Calculated properties

When In3Li2NaNb3Rh3 [Imm2, no. 44] is calculated with DFT (PBEsol) (remark: doubtful), the ε∞ (isotropic average) is 27.81 and the long-wavelength index of refraction (isotropic average) is 5.273.

We ran DFT (PBEsol) on AlIn3N6Sc2 [P31m, no. 157] and found that its ε∞ (isotropic average) is 6.659 and its long-wavelength index of refraction (isotropic average) is 2.580.

We ran DFT (PBEsol) on Na2NbO6Ta [R3, no. 146] and found that its ε∞ (isotropic average) is 5.320, its long-wavelength index of refraction (isotropic average) is 2.306 and its refractive index difference ne − no is -0.028.

We ran DFT (PBEsol) on rock salt sodium bromide [Fm-3m, no. 225] and found that its ε∞ (isotropic average) is 2.935, its long-wavelength index of refraction (isotropic average) is 1.713 and its refractive index difference ne − no is 0.000. When it is measured, the electronic permittivity is 2.6 and the refractive index is 1.616 (at 2000 nm).

We ran DFT (PBEsol) on strontium metavanadate [C2/m, no. 12] and found that its ε∞ (isotropic average) is 5.180 and its long-wavelength index of refraction (isotropic average) is 2.276.

When BeHg3S4 [I-42m, no. 121] is calculated with N12 (remark: doubtful), the ε∞ (isotropic average) is 8.288 and the long-wavelength index of refraction (isotropic average) is 2.879.

When MgO4SiZn [P2/m, no. 10] is calculated with DFT (PBEsol), the ε∞ (isotropic average) is 3.678 and the long-wavelength index of refraction (isotropic average) is 1.918.

We ran DFT-LDA on Sr2CaBN3 [P4/mmm] (remark: doubtful) and found that its ε∞ (isotropic average) is 5.744 and its long-wavelength index of refraction (isotropic average) is 2.397.